Pt₇Mn₃ in C2/m by r2SCAN => density 17.00 g/cm³, energy above competing phases 21 meV/atom, cohesive energy 5.49 eV/atom, states at Fermi level 0.66 per eV per atom
Ge₄Se₃S in Pm by HSE06 => calculated least direct gap 1.51 eV, calculated band gap with spin-orbit coupling 1.49 eV, density 4.94 g/cm³, energy above competing phases 57 meV/atom [experiment: GeS0.25Se0.75 (alloy, Pnma): band gap 1.27 eV (nanostructure, diffuse reflectance)]
Ca₂PI(0001) slab in R3̄m by r2SCAN (remark: may be polar) => surface energy 0.91 J/m²
PbGaO₄B in Pnma by HSE06 => calculated least direct gap 4.59 eV, calculated band gap with spin-orbit coupling 4.30 eV, density 6.69 g/cm³, energy above competing phases -16 meV/atom
ZrHf₂C₃(101̄2) slab in P3̄m1 by r2SCAN (remark: on (10−12), O next to Hf, H to C) => energy of H2O's fragments side by side in r2SCAN -1.16 eV
Cd₂GeSiAs₄ in I4̄ by a search for surface states (r2SCAN) (remark: may differ on a face or cut of like energy) => calculated reach of empty surface states into the gap 0.00 eV, calculated reach of filled surface states into the gap 0.00 eV, calculated part of the gap that surface states fill 0.00 eV
ZrGa in Cmcm, (131) surface by r2SCAN => work function 3.84 eV
MgTi(PO4)2 in Pmc21 by r2SCAN+U => energy of formation -2.84 eV per atom
Ca2Ga2GeO7 in P21, (10-1) surface by r2SCAN => surface energy 1.03 J/m²
MgSeO₄ (magnesium selenate) in Pnma by r2SCAN => elongation of the equilibrium shape 1.375, flatness of the equilibrium shape 1.26, share of the equilibrium shape on its main form of face 37 %, mean surface energy of the equilibrium shape 0.63 J/m², formation energy of a 5 nm particle -1.505 eV per atom, sphericity of the equilibrium shape 0.90
Ba2MgOsO6 in Fm-3m by r2SCAN => elongation of the equilibrium shape 1, flatness of the equilibrium shape 1, mean surface energy of the equilibrium shape 1.101 J/m², formation energy of a 5 nm particle -2.346 eV per atom
Al₆Fe₅ in I4/mmm by BEEF-vdW => density 5.40 g/cm³, energy above competing phases 3 meV/atom, states at Fermi level 0.48 per eV per atom
Y₁₅MnO₃₂(001) slab in Cm by r2SCAN (remark: may be polar) => surface energy 1.11 J/m²
RuSn₇Pb₈Te₁₆(021) slab in Cm by r2SCAN+rVV10 => surface energy 0.34 J/m²
Mg₂BaS₃(010) slab in Immm by band alignment in G0W0 (on r2SCAN's bands) => ionisation energy by G0W0 at the most stable face 6.37 eV, electron affinity by G0W0 2.62 eV
TaNaN₂ in P2/c, spin-paired calculation by r2SCAN => density 8.06 g/cm³, cohesive energy 5.77 eV/atom
PdLaSb(101̄3) slab in P6₃/mmc by r2SCAN => work function 2.73 eV
Zn₂CuLi₂ in R3̄m by r2SCAN => net moment 0.00 μB per atom
Ni₂TbSi₂(103) slab in I4/mmm, spin-paired calculation by r2SCAN => work function 4.14 eV
Ca₅Ge₂As₆(100) slab in Pbam by r2SCAN => surface energy 0.54 J/m²
Mg5Hf3 in P4/mmm by r2SCAN => volume 22.2 Å³ per atom
ZnHg₄S₅ in R3m by HSE06 => calculated least direct gap 0.70 eV, calculated band gap with spin-orbit coupling 0.68 eV
orthorhombic strontium metaplumbate in Pnma by PBEsol => bulk modulus 119 GPa
Al₂V₄CN(101̄1) slab in P3̄m1 by r2SCAN => surface energy 2.34 J/m²
Zn₃Co₂Hf₃ in P6̄2m by r2SCAN => bulk modulus 127 GPa
BaSi in Cmcm by r2SCAN+rVV10 => net moment 0.00 μB per atom
alpha-zinc metaphosphate by HSE06 => energy of formation -2.15 eV per atom [experiment: ZnP2O6 (phase not stated): formation enthalpy -497.9 kcal/mol (single crystal, 298.15 K)]
InCu₄Mg(100) slab in F4̄3m, slab: large by RPBE => adsorption energy of H by RPBE -0.19 eV
Ru₃Ba₂O₈ in C2/m by r2SCAN => calculated least direct gap 0.55 eV
SrLa2Al2O7 in Cmcm by the study of doping limits (r2SCAN, against HSE06's band edges) => p-type doping limit above the valence-band top 1.50 eV
Bi₂AgS₃Cl in P2₁/m by r2SCAN+rVV10 => volume 23.1 Å³ per atom [experiment: volume 23.39 Å³/atom (diffraction)]
PbBaI₄ in C2/m by r2SCAN+rVV10 => bulk modulus 12 GPa